[HSE06] MgSc5Se6 (space group C2/m), neutral Se vacancy (site 2 of 2), 36-atom cell, from the pure elements (remark: doubtful: it includes the strain energy of another functional's geometry): defect formation enthalpy ΔH_f = 3.6 eV
[r2SCAN] Ti2Pd3 (space group C2/m), Al substituting for Pd (next to 7 Pd and 5 Ti), 1 in 18: energy of substitution = 0.1 eV
[HSE06] Cr23C6 (space group Fm-3m): ΔH_f = 0.8 eV atom⁻¹; vs lab value: formation enthalpy = -289.9 kJ/mol (298 K, adiabatic oxygen combustion calorimetry)
[HISS] TiZr5C6 (space group P-1), O_C defect (next to 6 Zr), site fraction 1/18: N(E) within ~0.4 eV of E_F = 0.104 states/eV per atom